We ran PET-OMat-S (machine-learned potential) on Cu2CrSiSe4 (space group Pmn21, #31) ((100) in-plane biaxial strain of +1.2%) and found that its energy difference ΔE with respect to the unstrained lattice is 1.763 meV/atom and its avg. in-plane stress (+ = tension) is 1.028 GPa.
We ran LDA on CdGe2O2Cl2 (space group C2/m, #12) and found that its me* is 0.55 m_e.
When RhBO3 (space group R-3c, #167) is calculated with r²SCAN, the me* is 1.68 m_e.
We ran LDA on KRuBi2O6 (space group R3) (-2.4% biaxial strain in the (0001) plane) and found that its net magnetization is 0.05 μB per atom.
When InAl5N6 (space group P3m1) (-3% biaxial strain in the (0001) plane, other dimensions held) is calculated with GLLB-SC, the me* is 0.53 m_e.
We ran HISS on zinc sulfide (ZnS) (space group P3m1, #156) and found that its calculated band gap is 3.93 eV. Measurements on ZnS (zincblende, F-43m) find a band gap of 3.8 eV (direct).
We ran HSE on gallium oxide (Ga2O3) (space group Pnma, #62) and found that its volume is 12.2 Å³ per atom. Experimentally, Ga2O3 (C2/m) has a volume of 10.44 Å³/atom (273 K, diffraction).
When Y6FeAs2 (space group P-62m, #189) is calculated with r²SCAN (remark: doubtful), the minimum optical phonon frequency ω_min at the Γ point (imaginary modes negative) is -215.9 cm^-1.
We ran GW (G₀W₀@r²SCAN) on Sr2PbH8 (space group C2/m, #12) and found that its calculated band gap is 2.70 eV.
We ran TASK on CaSiSeO6 (space group P312, #149) (remark: doubtful) and found that its hole effective mass mh* harmonically averaged over directions is 3.429 m_e.
We ran HSE on KSc2NbO6 (space group C2/m, #12) and found that its calculated smallest valence-to-conduction band gap at the same k-point is 4.911 eV.
We ran GGA-PBEsol on Sn4P5 (space group C2/m, #12) and found that its mean first-shell distance at the P site is 2.714 Å.
When Nb4Pd4Si3Ge (space group Pm, #6) (uniaxial strain ε = -1.2% along [010]) is calculated with GGA-PBEsol, the volume is 15.0 Å³ per atom.
When ZrSn2S2Se4 (space group Cm, #8) (at 4 gigapascals) is calculated with r²SCAN+D3(BJ), the calculated band gap is 0.31 eV.
When Li2CdSTe (space group P3m1, #156) is calculated with DD-RSH-CAM, the calculated smallest valence-to-conduction band gap at the same k-point is 2.655 eV.
When Pd2AlSn (space group P21/c, #14) is calculated with r²SCAN, the minimum distance from Al to its nearest neighbors is 2.516 Å and the d_max from Al to its first coordination shell is 3.070 Å.
We ran r²SCAN on ReRu3Co2 (space group Amm2, #38) (in the unit cell of MnRu3Co2) and found that its calculated band gap is 0.00 eV.
When Lu2SnSe (space group R-3m, #166) is calculated with GGA-PBEsol, the Debye temperature from elastic constants is 187.1 K.
We ran PBEsol+DMFT on Sr4Ni3Sb (space group Pmm2, #25) and found that its maximum PM-phase persistent d-shell moment is 0.122 μB, its maximum short-time (τ = 0) d-shell moment is 0.926 μB and its ratio of the quasiparticle effective mass to the band mass is 1.367.
We ran HISS+SOC on Sn3Ge2Si7 (space group P3m1, #156) and found that its calculated band gap is 0.88 eV.
We ran r²SCAN on TiCu2Al (space group P63/mmc) (-1.5% biaxial strain in the (0001) plane) and found that its a-axis length is 4.046 Å, its c lattice constant is 7.665 Å, its theoretical density is 6.171 g/cc, its mean nearest-neighbour (NN) spacing is 2.476 Å, its minimum distance from Al to its nearest neighbors is 2.435 Å and its d_max from Al to its first coordination shell is 2.435 Å.
When C5BCl2MnO5 (space group Fdd2) (at 1 GPa) is calculated with r²SCAN+D3(BJ) (remark: doubtful), the hole effective mass mh* harmonically averaged over directions is 8.150 m_e.
When AuAlSTe (space group I212121, #24) is calculated with r²SCAN, the me* is 0.13 m_e.
We ran r²SCAN+rVV10 on CdGeGa2O5 (space group P3m1, #156) and found that its a-axis length is 3.088 Å, its c lattice constant is 12.59 Å, its theoretical density is 6.460 g/cc and its mean nearest-neighbour (NN) spacing is 2.114 Å.
When C20H8O2 (space group P21/c, #14) is calculated with HSE06+D3 (remark: doubtful), the me* is 4.26 m_e.
We ran GGA-PBEsol on Rb2AgCrI6 (space group P-3m1) (spins alternating (10-10) planes) and found that its calculated band gap is 0.83 eV.
When MgZn3SeTe3 (space group P3m1, #156) is calculated with HSE, the calculated band gap is 1.61 eV.
When In5GaP4Sb2 (space group Cm, #8) is calculated with HSE, the calculated band gap is 0.47 eV.
We ran HSE on Zr3Ir2RhAl3 (space group P-62m, #189) and found that its volume is 17.1 Å³ per atom.
When Hf3Al (space group Pm-3n) is calculated with AM05, the volume is 20.0 Å³ per atom.
When TiNb4 (space group C2/m, #12) (uniaxial strain ε = -0.8% along [100]) is calculated with HSE, the density of states N(E) averaged over approximately EF ± 0.2 eV is 1.047 states/eV per atom, the energy difference ΔE with respect to the unstrained lattice is 0.669 meV/atom and the uniaxial tensile stress (negative in compression) is -1.259 GPa.
When Sn2AlTaO6 (space group R-3, #148) is calculated with rev-vdW-DF2, the hole effective mass mh* harmonically averaged over directions is 0.484 m_e.